Calculated properties

SevenNet-l3i5 (machine-learned potential) gives Ti4WCo3 (No. 123) a volume of 13.9 Å³/atom.
DFT-HSE06 predicts that tetragonal Cu2HgI4 (-1.5% uniaxial strain along [001]) has a volume of 34.2 Å³/atom. Experimentally, unstrained Cu2HgI4 (I-42m) has a volume of 32.45 Å³/atom (diffraction).
rigid-ion Morse (force field) predicts that ordered Mg0.25Zn0.75O (No. 65) (-1.2% uniaxial strain along [100]) has a volume of 9.1 Å³/atom.
HSEsol+SOC predicts that Mo2O3 (No. 167) has a volume of 10.1 Å³/atom.